DFT results

- Zn2GaIn3O8 [R-3m], +2.4% biaxial strain in the (0001) plane: HSE06@PBE computed smallest direct gap 2.761 eV
- Cs2ZnSeSO6 [#166], -0.5% biaxial strain in the (0001) plane: LDA computed smallest direct gap 3.725 eV
- BaCd2P2 [#164]: r2SCAN computed smallest direct gap 1.220 eV; vs measured: band gap 1.46 eV (powder, photoluminescence)
- hexagonal GaS, started as P63/mmc: HSE06@PBE computed smallest direct gap 2.542 eV; vs measured: smallest direct gap 3.05 eV (hexagonal)